First-principles data

Experiment gives AlAg (R-3m) a volume of 17.18 Å³/atom (diffraction). PET-OMAD-S (machine-learned potential) predicts that AlAg (space group #156) has a volume per atom of 16 Å³/atom.

When Mo2Zr (Fd-3m) is measured, the volume is 18.36 Å³/atom (diffraction). r2SCAN gives Mo2Zr Laves phase a volume per atom of 18 Å³/atom.

When Zr3Au (Pm-3n) is measured, the volume is 20.64 Å³/atom (diffraction). EAM (force field) gives A15 Zr3Au (space group Pm-3n) a volume per atom of 23 Å³/atom.

PBEsol gives AlGaP2 (space group #156) a volume per atom of 20 Å³/atom.

Experimentally, AlN (P63mc) at ambient pressure has a volume of 10.43 Å³/atom (diffraction). PET-OMAD-S (machine-learned potential) gives w-aluminium nitride (at 15 GPa) a volume per atom of 10 Å³/atom.

PBEsol predicts that SnPdAu2 (space group #187) has a volume per atom of 20 Å³/atom.

As measured, PdO (P42/mmc) at ambient pressure has a volume of 12.23 Å³/atom (diffraction). PBE predicts that palladinite (palladous oxide) (at 10 GPa) has a volume per atom of 12 Å³/atom.

Measurements on WC (P-6m2) at ambient pressure find a volume of 10.38 Å³/atom (300 K, diffraction). PBEsol gives hexagonal tungsten monocarbide (at 7.5 GPa) a volume per atom of 10 Å³/atom.

PBEsol gives PbCdSe2 (space group #115) a volume per atom of 33 Å³/atom.

When Ga3Ti (I4/mmm) is measured, the volume is 15.75 Å³/atom (diffraction). PBEsol predicts that D022-Ga3Ti has a volume per atom of 15 Å³/atom.

When Ga2Pt (Fm-3m) is measured, the volume is 17.21 Å³/atom (diffraction). LDA predicts that CaF2-type Ga2Pt has a volume per atom of 17 Å³/atom.

PBE gives AgSr3 (space group #221) a volume per atom of 41 Å³/atom.

PW91 predicts that ZnMgO2 (space group #123) (-1.2% biaxial strain in the (001) plane) has a volume per atom of 10 Å³/atom.

MACE-MPA-0 (machine-learned potential) gives Al3RhCo (space group #156) a volume per atom of 15 Å³/atom.

Measurements on unstrained Rb2Se (Fm-3m) find a volume of 42.97 Å³/atom (diffraction). SevenNet-0 (machine-learned potential) predicts that antifluorite dirubidium selenide (space group #225) (-0.75% biaxial strain in the (001) plane) has a volume per atom of 44 Å³/atom.

As measured, unstrained BaSe (Fm-3m) has a volume of 35.94 Å³/atom (diffraction). r2SCAN+D4 predicts that rock-salt barium monoselenide (space group #225) (+0.5% biaxial strain in the (001) plane) has a volume per atom of 37 Å³/atom.